Formula	Space group	Case	Theory	Remark	Result	experiment
tetragonal calcium tungstate	No. 141	-	PET-OMAD-S (machine-learned potential)	without LO-TO splitting	highest optical phonon frequency at Γ 956 cm-1	CaWO4 (scheelite, I41/a): highest zone-centre phonon = 912 cm⁻¹ (quoted from earlier observation)
Ta5Mo	P-3m1	-	MS-PBEl	-	calculated bandgap energy 0.0 eV	-
rhombohedral In3GaSe3S	No. 160	at a pressure of 3 GPa	r2SCAN+D3(BJ)	-	cell parameter a 3.844 Å; c 47.53 Å; crystal density 5.595 g/cm^3; average distance from each atom to its closest neighbor 2.538 Å; min. Ga–1NN distance 2.476 Å; distance from gallium to the furthest atom in its first coordination sphere 2.575 Å	-
rhombohedral PbSnSSe	No. 160	at a pressure of 3 GPa	DFT (r2SCAN)	-	average volume per atom 26 Å^3/atom	-